Q: What does HSE06@PBE give for GeSi$_{2}$O$_{6}$ (space group #5) (+2% (001) biaxial strain, out-of-plane dimension fixed)?
A: The calculated band gap is 6.40 eV.

Q: What does DFT (LDA) give for Cr$_{2}$S$_{3}$ (chromium(III) sulfide) (space group #148) (+0.8% [0001] uniaxial strain)?
A: The calculated band gap is 0.00 eV.
In experiments on unstrained Cr2S3 (R-3), the band gap is 0.98 eV (powder, UV-Vis absorption).

Task: estimate the HSE06@PBE result for Ga$_{3}$AlN$_{4}$ (space group #38) (uniaxial [010] strain of +2%, laterally clamped).
Answer: calculated band gap 3.32 eV
In experiments on Al0.25Ga0.75N (alloy), the optical gap is 4.2 eV (film, nanostructure, 10 K, approximate absorption edge, waveguide layer in GaN quantum dot heterostructure, photoluminescence excitation).

Task: estimate the PBE0 result for SiGe$_{5}$N$_{8}$ (space group #82) (biaxial ε$_{∥}$ = -0.75%, (001) plane).
Answer: calculated band gap 4.48 eV

Q: What does DFT-PBEsol give for Ni$_{2}$AuSn (space group #63) (+1.2% [100] uniaxial strain)?
A: The calculated band gap is 0.00 eV.

Q: What does DFT-PBE give for Ca2ZrSnO6 (space group R3m)?
A: The calculated band gap is 3.63 eV.

Task: estimate the DFT-HSE06 result for La1 Sc1 Se8 Ta2 (space group Cm).
Answer: calculated band gap 1.14 eV

Task: estimate the HSE06@PBE result for B$_{4}$N$_{3}$P (space group #8) (biaxial ε$_{∥}$ = +1.5%, (001) plane).
Answer: calculated band gap 2.50 eV

Q: What does GLLB-SC give for GeSi$_{5}$ (space group #156) (at 3 GPa)?
A: The calculated band gap is 0.90 eV.

Task: estimate the BLYP result for γ-cobalt orthosilicate.
Answer: calculated band gap 0.00 eV

Q: What does DFT-PBE give for cuprite cuprous oxide?
A: The calculated band gap is 0.55 eV.
Experimentally, it has a band gap of 2.1 eV (cuprite).

Task: estimate the B3PW91 result for HgS (mercury sulfide) (space group #186) (biaxial ε$_{∥}$ = +0.75%, (0001) plane).
Answer: calculated band gap 0.00 eV
Experimentally, unstrained HgS (trigonal) has a band gap of 2.0 eV (approximate value).

Task: estimate the RPBE result for Li2TaPO6 (space group R3).
Answer: calculated band gap 3.42 eV

Q: What does PBE0 give for rutile germanium dioxide?
A: The calculated band gap is 3.95 eV.
When GeO2 (P42/mnm) is measured, the band gap is 4.68 eV (rutile).

Q: What does DFT-HSE06 give for Cs$_{2}$MnTe$_{2}$ (space group #72) (-1.5% [010] uniaxial strain)?
A: The calculated band gap is 2.70 eV.

Q: What does PW91 give for Sr2ZrHfO6 (space group P4/mmm)?
A: The calculated band gap is 3.47 eV.

Q: What does WC give for Hg3NF3 (space group Pm-3m)?
A: The calculated band gap is 0.00 eV.

Task: estimate the DFT-PBE result for Cd$_{2}$SeTe (space group #26).
Answer: calculated band gap 0.60 eV

Task: estimate the DFT-PBEsol result for YSc$_{6}$AlN$_{8}$ (space group #12) (+1.6% [001] uniaxial strain) (remark: doubtful: the gap is so narrow that the bands may be crossed or inverted).
Answer: calculated band gap 0.11 eV

Q: What does DFT-PBE give for orthorhombic yttrium chromite (biaxial ε$_{∥}$ = -2%, (100) plane) (remark: not the ground state)?
A: The calculated band gap is 1.06 eV.

Task: estimate the revTPSS result for SnGeO$_{4}$ (space group #30) (biaxial ε$_{∥}$ = -1.5%, (001) plane).
Answer: calculated band gap 1.82 eV

Task: estimate the DFT (LDA) result for wurtzite copper(I) chloride (space group #186).
Answer: calculated band gap 0.53 eV
In the lab, CuCl (γ, cubic) shows a band gap of 3.4 eV (direct, at low temperature).

Q: What does PBE+D3 give for In$_{5}$Ga$_{3}$Se$_{5}$S$_{3}$ (space group #6) (biaxial ε$_{∥}$ = +1%, (001) plane)?
A: The calculated band gap is 0.28 eV.

Q: What does DFT-PBEsol give for B1 lead selenide (+0.8% [110] uniaxial strain) (remark: doubtful: the gap is so narrow that the bands may be crossed or inverted)?
A: The calculated band gap is 0.12 eV.
When unstrained PbSe (Fm-3m) is measured, the band gap is 0.28 eV (300 K).

Q: What does DFT-PBE give for cubic lithium bismuthide?
A: The calculated band gap is 0.38 eV.
As measured, it has a band gap of 0.7 eV (thermal gap).

Q: What does DFT-r2SCAN give for TiSiO$_{4}$ (titanium orthosilicate) (space group #187)?
A: The calculated band gap is 4.35 eV.

Q: What does DFT-r2SCAN give for hexagonal iron selenide?
A: The calculated band gap is 0.00 eV.

Task: estimate the DFT-PBEsol result for BaPbHf$_{2}$O$_{6}$ (space group #123) (biaxial ε$_{∥}$ = +1.5%, (110) plane).
Answer: calculated band gap 3.26 eV

Task: estimate the r2SCAN+D3(BJ) result for PbSnPSb (space group R3m).
Answer: calculated band gap 0.57 eV

Task: estimate the DFT-PBEsol result for NbCr$_{2}$RuCN (space group #6) (biaxial ε$_{∥}$ = +2%, (001) plane).
Answer: calculated band gap 0.00 eV

Q: What does DFT-HSE06 give for Sc2InAlN4 (space group P2/m)?
A: The calculated band gap is 2.63 eV.

Task: estimate the GLLB-SC result for SnSi$_{4}$C$_{5}$ (space group #156) (+1.6% (0001) biaxial strain, out-of-plane dimension fixed).
Answer: calculated band gap 1.68 eV